## Sr2CuZnO4 [P4/mmm], -1% biaxial strain in the (001) plane
DFT (r2SCAN) results
lowest optical-branch frequency at the BZ center (negative for an imaginary mode): 69.63 1/cm

## GaSnSe3 [P-31m], +1.5% biaxial strain in the (0001) plane, other dimensions held
HSE06+D3(BJ) results
calculated energy gap: 0.43 eV

## dicobalt carbide (Co2C) [Pnnm]
DFT-PBEsol results
atomic volume: 8.8 Å3/atom
measured: volume 9.38 Å³/atom (diffraction)

## Ti2CuAl [Pmmm]
r2SCAN+SOC results
density of states within about 0.2 eV of the Fermi energy: 0.858 states/eV per atom
avg. Fermi velocity vF: 3.337 10⁵ m/s

## ZrPd2Ga [Fm-3m]
DFT-PBEsol results
heat of formation: -0.75 eV/atom

## V2WMoSi4 [Pmm2]
AM05 results
atomic volume: 13.6 Å3/atom

## Ga2Al2B3P7 [Imm2]
DFT (r2SCAN) results
remark: doubtful
electron effective mass m*: 0.35 m0

## stannite copper cadmium tin selenide [I-42m]
PBEsol+D3(BJ) results
remark: doubtful: it includes the strain energy of another functional's geometry
heat of formation: -0.19 eV/atom

## CuAu-ordered copper indium sulfide [P-4m2]
DFT (r2SCAN) results
electron effective mass m*: 0.08 m0
measured: CuInS2 (I-42d): electron mass 0.16 m_e

## ordered Sr0.5Ca0.5Br [R-3m], +3% uniaxial strain along [1-100], other dimensions held
BLYP results
remark: without LO-TO splitting
maximum zone-center phonon frequency (no LO-TO splitting): 166 1/cm

## 1T-hafnium disulfide [P-3m1]
r2SCAN+D3(BJ) results
lattice parameter along the a axis: 3.620 angstrom
cell parameter along the c axis: 5.864 angstrom
mass per unit volume: 6.054 g/cc
⟨dNN⟩: 2.534 angstrom
average nearest-neighbor distance around S (CN = 3): 2.534 angstrom
measured: a = 3.63, c = 5.86 Å (hexagonal), density 6.18 g/cm³ (pycnometry)

## CdIn2SiAs4 [I-42m]
DFT-PBEsol results
C44: 39.27 GPa
Poisson's ratio (Voigt–Reuss–Hill average): 0.294
longitudinal acoustic velocity (polycrystalline average): 4.303 km/s
speed of sound (shear waves, polycrystal): 2.323 km/s
θD from elastic constants: 261.1 K

## K3F2Br [Immm]
DD-r2SCANH results
calculated minimum vertical band gap: 8.446 eV

## GeSi10C [P3m1]
DFT-PBEsol results
calculated energy gap: 0.00 eV

## Co2PdNi2 [C2/m]
DFT-PBEsol results
remark: without LO-TO splitting
maximum zone-center phonon frequency (no LO-TO splitting): 262 1/cm

## CsVAs2 [Fd-3m]
DFT (LDA) results
atomic volume: 34.6 Å3/atom